First-principles data

Formula & Symmetry & Method & Remark & Result & lab value \\
\hline
Mn$_{2}$TaTe$_{6}$ & C2/m & r2SCAN+rVV10 & - & resistivity times mean free path along worst axis 40.4 ×10⁻¹⁶ Ω m²; spin polarisation of current 54 % & - \\
MgNiAs & R-3m & r2SCAN meta-GGA & - & formation energy -0.49 eV per atom & - \\
C$_{6}$H$_{6}$Cl$_{2}$KNO$_{3}$S & P2$_{1}$/c & r2SCAN+rVV10 & - & mean Bader basin volume (K) 19.1 Å³; mean Bader basin volume (C) 10.6 Å³; mean Bader basin volume (O) 18.0 Å³; mean Bader basin volume (N) 15.3 Å³; mean Bader basin volume (H) 4.9 Å³; mean Bader basin volume (S) 5.6 Å³ & - \\
MgIn$_{2}$HfO$_{6}$ & R3 & r2SCAN meta-GGA & - & hole mass (in the ab plane) 4.4 m_e; hole mass (along c) 5.7 m_e & - \\
NbAs & P6$_{3}$/mmc & r2SCAN meta-GGA & metallic, and in good metals electrons carry most of the heat & bulk over shear modulus 1.93; longitudinal sound speed 5.95 km/s; transverse sound speed 3.30 km/s; mean sound speed 3.67 km/s; Debye temperature 421 K; minimum lattice thermal conductivity 1.0 W/(m K) & NbAs (Weyl semimetal phase, I41md): Debye temperature 450 K (single crystal, calorimetric, thermal relaxation calorimetry) \\
SrGaAlS4 & P4/nbm & r2SCAN meta-GGA & - & hole mass (in the ab plane) 0.90 m_e; hole mass (along c) 1.4 m_e & - \\
LiSnF$_{3}$ & R3m & r2SCAN meta-GGA & - & hole mass (in the ab plane) 2.2 m_e; hole mass (along c) 2.6 m_e & - \\
Ni$_{3}$Sn$_{4}$ & R-3m & r2SCAN meta-GGA & - & interband ε2 (3 eV) 17; interband ε2 (5 eV) 8.1 & - \\
SrCr$_{10}$O$_{15}$ & Cmce & r2SCAN+U & - & electron mass (along b) 6.9 m_e; electron mass (along a) 10 m_e; electron mass (along c) 11 m_e & - \\
KPu$_{2}$Br$_{6}$ & P-31m & r2SCAN+U & - & nearest neighbours (Pu–Br) 2.96 Å; nearest neighbours (K–Br) 3.32 Å & - \\
Ta$_{2}$CoAs & Amm2 & r2SCAN meta-GGA & - & mean Bader basin volume (Ta) 15.0 Å³; mean Bader basin volume (Co) 13.4 Å³; mean Bader basin volume (As) 17.5 Å³ & - \\
Pd$_{8}$BAs$_{2}$ & C2/m & r2SCAN meta-GGA & - & interband ε2 (3 eV) 13; interband ε2 (5 eV) 7.4 & - \\
Ba2Ta2O7 & Imma & GW (G₀W₀@r2SCAN) & - & calculated band gap 4.92 eV & - \\
Pd$_{13}$In$_{3}$ & Amm2 & r2SCAN meta-GGA & - & mean Bader charge (Pd) -0.19 e; mean Bader charge (In) 0.84 e & - \\
Cs2Ni2PaS4 & C2/m & r2SCAN meta-GGA & - & electron mass (along b) 1.0 m_e; electron mass (at 23° from [101]) 7.1 m_e & - \\
BaRuIn$_{3}$ & Pm-3m & r2SCAN meta-GGA & - & bulk modulus 66 GPa & - \\